Simulation summary

Formula, Space group, Method, Result, lab value
D022 VPt3, "I4/mmm, No. 139", PBEsol, E_f -0.47 eV atom⁻¹, formation enthalpy -110 kJ/mol (direct synthesis calorimetry at 1473 K)
Ba3MgO4, "Pm-3m, No. 221", HSE06, mean atomic volume 19.0 Å³/atom, -
AgHg2ScSe3S, "Cm, No. 8", PBEsol, E_f -0.57 eV atom⁻¹, -
SrYAu2Cu2, P-3m1, HSE06, calculated energy gap 0.00 eV, -